Simulation summary

PBEsol run on CsRb2MgBr5 (#71), ε_biax = -0.75% in the (100) plane finished: theoretical band gap = 3.8 eV
vdW-DF-C09 run on Sn5Ge4Si (#44), at 4 GPa finished: theoretical band gap = 0.0 eV
PBEsol run on In3BSb4 (#121) finished: elastic constant C44 = 34.31 GPa, ν (Hill average) = 0.282, empirically predicted hardness HV = 4.023 GPa, longitudinal wave speed cL in a polycrystal = 3.845 km/s, S-wave velocity of the polycrystalline material = 2.119 km/s, ΘD (elastic) = 227.6 K
HSE06+D3(BJ) run on Ca2SCl2 (R-3m) finished: theoretical minimum vertical band gap = 5.444 eV
HSE06+BSE run on AlB4N5 (#82), at 2 GPa finished: n_BSE(589 nm) = 2.147
r2SCAN run on Zr2Ta2CoIrSi4 (#21) finished: N(E) within ~0.4 eV of EF = 0.701 states/eV per atom, spin polarization P close to the Fermi level = -1.49 %, highest spin magnetic moment among all atomic sites = 1.435 μ_B
PBEsol run on RbLi2BiBr3Cl3 (#1), ε_biax = +1% in the (100) plane finished: E_strain = 0.455 meV atom⁻¹, mean in-plane stress (negative in compression) = 0.229 GPa
PBEsol run on CaPdNiP2 (#119) finished: min. optical phonon freq. at Γ (imag. as negative) = 113.3 cm^-1
LDA run on CdAlAsS (R3m), on the lattice of CdGaAsS finished: min. optical phonon freq. at Γ (imag. as negative) = 57.03 cm^-1
MACE-MPA-0 (machine-learned potential) run on BaSrMnTeO6 (#216) (remark: not the ground state) finished: ΘD (elastic) = 437.2 K
PBEsol run on Ti4Nb3MoN4 (#107) finished: formation enthalpy = -1.2 eV per atom
r2SCAN run on anti-ThCr2Si2-type Gd2BiO2 finished: magnetic moment per atom = 2.8 μB per atom
PBEsol run on CoNi7 (Fm-3m) (remark: without LO-TO splitting) finished: highest phonon wavenumber at q = 0 (without LO–TO splitting) = 312 cm^-1
HSE06 run on AgAlTe2 (#31), ε_biax = -1.6% in the (100) plane finished: atomic volume = 31 Å^3/atom; vs expt.: unstrained AgAlTe2 (I-42d): volume 29.31 Å³/atom (diffraction)
r2SCAN run on Cd2SnSiP4 (#121) finished: formation enthalpy = -0.2 eV per atom
HSE06 run on YAlIn2F8 (#2) finished: theoretical band gap = 3.4 eV